First-principles data

| Compound | Symmetry | System | measured | Functional | Remark | Result |
|---|---|---|---|---|---|---|
| MoNb$_4$Ta | #65 | +1% uniaxial strain along [100] | - | DFT-PBEsol | - | DOS within ~0.2 eV of E$_F$ 1.187 states/eV per atom; E$_{strain}$ 1.101 meV/atom; applied uniaxial stress (σ > 0 for tension) 2.034 GPa |
| GaIn$_2$Na$_3$O$_6$ | #162 | - | - | optB88-vdW | - | calculated minimum direct band gap 2.301 eV |
| 1:2 ordered perovskite Ta$_2$CaBa$_3$O$_9$ | - | - | - | DD-r²SCANH | - | calculated bandgap energy 5.84 eV |
| ZnLiRbS$_2$ | #15 | +4.5% biaxial strain in the (100) plane | - | r²SCAN+D4 | - | orientationally averaged electronic relative permittivity ε$_r$,∞ 4.001; static refractive index n(0) averaged over directions 2.000 |
| MnNiCaGe$_2$ | #119 | - | - | DFT-PBEsol | - | lowest ω$_{opt}$(Γ) (< 0 if imaginary) 110.8 1/cm |
| AgAuRb$_2$S$_2$ | #12 | - | - | DFT-r2SCAN | - | average S-site bond length (2 nearest neighbors) 2.363 angstrom |
| ZnPb$_5$Se$_2$Te$_4$ | #156 | - | - | DFT-PBEsol | - | formation energy per atom -0.22 eV atom⁻¹ |
| Ir$_2$BaO$_6$ | #162 | - | - | vdW-DF2 | - | calculated bandgap energy 0.00 eV |
| rock-salt LaO | Fm-3m | -1.5% biaxial strain in the (001) plane | unstrained LaO (NaCl type, Fm-3m): band gap = 0 eV (metallic, no gap) | DFT-HSE06 | - | calculated bandgap energy 0.00 eV |
| vacancy-ordered double perovskite SnRb$_2$Cl$_6$ | #225 | +2% uniaxial strain along [001] | unstrained SnRb2Cl6 (Fm-3m): optical gap = 4.42 eV (powder, diffuse reflectance) | DFT-HSE06 | - | calculated minimum direct band gap 3.841 eV |
| Zr$_4$Sc | #87 | - | - | DFT-r2SCAN | doubtful | e-ph resistivity at 300 K (I ∥ ab) 83.28 μΩ cm; e-ph resistivity at 300 K (I ∥ c) 79.46 μΩ cm; electron-phonon mass enhancement parameter λ 1.354; mean free path of electrons at 300 K 1.352 nm |
| Zn$_2$IrY$_3$ | #123 | - | - | MACE-MPA-0 (machine-learned potential) | - | volume per atom 21.9 Å^3/atom |